{"formula": "C2 Ca1 N2 O2", "sg": "R3c", "xc": "DFT (r2SCAN)", "ΔHf [eV/atom]": -1.4}
{"formula": "Mn5 O8", "sg": "C2/m", "xc": "PBEsol+DMFT at 600 K", "magnetic-ion contribution to the states at the poorer edge of the DMFT gap (0 if there is no gap or a wide band sets it) [%]": 55, "site-averaged persistent magnetic moment μ_Mn in DMFT [μB]": 3.69}
{"formula": "MnB4", "sg": "Pnnm", "xc": "DFT (r2SCAN)", "G [GPa]": 263, "Young's modulus [GPa]": 602}
{"formula": "In3 Pd1 Sr1", "sg": "I4mm", "case": "(112) slab", "xc": "DFT (r2SCAN)", "surface formation energy [J m-2]": 0.7}
{"formula": "Ir1 K1 O3", "sg": "Pm-3m", "xc": "DFT (r2SCAN)", "G [GPa]": 108, "Young's modulus [GPa]": 270}
{"formula": "C1 Ca1 Fe1", "sg": "P4/nmm", "case": "(001) slab", "xc": "r2SCAN+rVV10", "surface formation energy [J m-2]": 0.8}
{"formula": "Co2 Ge1", "sg": "P-3m1", "xc": "DFT (r2SCAN)", "V/N [A^3/atom]": 11}
{"formula": "Mn4Fe2Ga3", "sg": "C2/m", "xc": "DFT (r2SCAN)", "V/N [A^3/atom]": 13}
{"formula": "Re1 Ta1", "sg": "Pm-3m", "xc": "DFT (r2SCAN)", "ΔHf [eV/atom]": -0.5}
{"formula": "zincblende MgSe", "xc": "derived from the RPA on a second structure type (on r2SCAN's orbitals)", "absolute RPA energy difference from the rock-salt structure [meV atom⁻¹]": 10}
{"formula": "Ag1 O1 P1 Th1", "sg": "P4/nmm", "xc": "DFT (r2SCAN)", "V/N [A^3/atom]": 17}
{"formula": "Tc2 Ti1 V1", "sg": "Fm-3m", "xc": "DFT (r2SCAN)", "net magnetic moment μ [μ_B/atom]": 0.0}
{"formula": "Mg4 Ni2 Sc1", "sg": "I4/mmm", "case": "without spin polarization", "xc": "DFT (r2SCAN)", "V/N [A^3/atom]": 17}
{"formula": "Al1 Fe1", "sg": "P4/mmm", "case": "(001) slab", "xc": "DFT (r2SCAN)", "surface formation energy [J m-2]": 2.5}
{"formula": "B2 Pb1 Se4", "sg": "P21/c", "xc": "HSE06+D3", "net magnetic moment μ [μ_B/atom]": 0.0}
{"formula": "Ag1 Al1 Sn1 Te4", "sg": "I-4", "xc": "hybrid DFT (HSE06)", "computed Eg [eV]": 1.2}
{"formula": "B2 K2 S7", "sg": "C2/c", "xc": "DFT (r2SCAN)", "V/N [A^3/atom]": 23, "lab value": "volume = 22.50 Å³/atom (diffraction)"}
{"formula": "Ni2 O5 P1", "sg": "I41/amd", "xc": "DFT (r2SCAN)", "remark": "the magnetic order is undecided", "maximum on-site magnetic moment [μB]": 1.40, "volume magnetization μ0M [T]": 0.00, "abs(P(EF)) [%]": 0.00, "energy advantage of parallel spin alignment over the best alternative arrangement [meV per magnetic atom]": -6}
{"formula": "In1 K1 O2", "sg": "R-3m", "xc": "AFQMC on cohesion (with the RPA's size correction)", "AFQMC cohesive energy [eV/atom]": 4.094, "correlation fraction of the cohesive energy (E_coh^corr/E_coh) [%]": 46}
{"formula": "C2 Mo1 Th1", "sg": "Pnma", "xc": "DFT (r2SCAN)", "G [GPa]": 116, "Young's modulus [GPa]": 297}
{"formula": "As2 Ca2 Mg2 O1", "sg": "I4/mmm", "xc": "hybrid DFT (HSE06)", "computed Eg [eV]": 1.7}
{"formula": "Ba2 Ce1 Mn1 O5", "sg": "Cmc21", "xc": "r2SCAN+U", "maximum on-site magnetic moment [μB]": 3.96, "volume magnetization μ0M [T]": 0.00, "energy advantage of parallel spin alignment over the best alternative arrangement [meV per magnetic atom]": -28}
{"formula": "In3VO6", "sg": "R-3", "xc": "r2SCANh", "maximum on-site magnetic moment [μB]": 1.55, "volume magnetization μ0M [T]": 0.19, "energy advantage of parallel spin alignment over the best alternative arrangement [meV per magnetic atom]": -1}
{"formula": "C2 Hf1 Ta1", "sg": "R-3m", "xc": "anisotropic Eliashberg theory in r2SCAN", "Tc within anisotropic Migdal-Eliashberg theory at the r2SCAN level [K]": 3.8}
{"formula": "GdNi2P2", "sg": "I4/mmm", "xc": "DFT (r2SCAN)", "incompressibility [GPa]": 152}
{"formula": "Co1 La8 Ni2", "sg": "Pbcm", "xc": "DFT (r2SCAN)", "V/N [A^3/atom]": 30}
{"formula": "As2 Ba2 Ca2 O1", "sg": "I4/mmm", "xc": "diffusion Monte Carlo on cohesion (with LDA's fixed nodes)", "diffusion Monte Carlo cohesive energy [eV/atom]": 4.09}
{"formula": "Ca3 Ga2 O6", "sg": "P21/c", "case": "(111) slab", "xc": "DFT (r2SCAN)", "surface formation energy [J m-2]": 0.8}
{"formula": "TaCu2", "sg": "P6/mmm", "case": "(21-30) surface", "xc": "DFT (r2SCAN)", "work function Φ [eV]": 5.2}
{"formula": "Cl1 K1 O2", "sg": "Cmcm", "case": "(113) slab", "xc": "DFT (r2SCAN)", "surface formation energy [J m-2]": 0.0}
{"formula": "AgAlTe2", "sg": "I-42d", "xc": "DFT (r2SCAN)", "V/N [A^3/atom]": 31, "lab value": "volume = 29.31 Å³/atom (diffraction)"}
{"formula": "Cu5 Mn1", "sg": "C2/m", "xc": "PBEsol+DMFT at 600 K with a fixed double counting", "magnetic-ion contribution to the states at the poorer edge of the DMFT gap (0 if there is no gap or a wide band sets it) [%]": 0.00}